Simulation summary

HSE06 gives NiPt₂Fe [P4/mmm] (remark: without LO-TO splitting) a highest Γ-point phonon frequency of 246 1/cm.

PET-OMat-S (machine-learned potential) gives ZnAgSb [P4/nmm] (remark: without LO-TO splitting) a highest Γ-point phonon frequency of 143 1/cm.

vdW-DF3-opt1 predicts that InBPSb [R3m] has an atomic volume of 21.8 A^3/atom.

HSE06 predicts that cubic BN (ε_[111] = +2.4%, uniaxial) has a theoretical minimum vertical band gap of 9.793 eV. Measurements on BN (hexagonal (h-BN), P63/mmc) find a smallest direct gap of 6.4 eV (film, 300 K, photocurrent spectroscopy).

GGA-PBEsol predicts that B2NAs [P-4m2] (at 2.5 GPa) has a lowest Γ-point phonon frequency excluding acoustic modes (imaginary reported as negative) of 304.5 1/cm.

GGA-PBEsol gives InSc₅Hf₃ [Imm2] a longitudinal acoustic velocity (polycrystalline average) of 4.171 km s⁻¹, a transverse sound velocity vt of the polycrystalline aggregate of 2.260 km s⁻¹ and a θD from the mean sound velocity of 267.3 K.

r²SCAN gives CuBa₂O₂F [R-3m] a single-crystal elastic constant C33 of 45.49 GPa, a single-crystal elastic constant C44 of 13.76 GPa, a Poisson's ratio (Voigt–Reuss–Hill average) of 0.375, a longitudinal acoustic velocity (polycrystalline average) of 3.653 km s⁻¹, a transverse sound velocity vt of the polycrystalline aggregate of 1.634 km s⁻¹ and a θD from the mean sound velocity of 197.3 K.

rVV10 gives MoZrSe₃Te [P3m1] (ε_biax = -1% in the (0001) plane) a lowest Γ-point phonon frequency excluding acoustic modes (imaginary reported as negative) of 18.29 1/cm.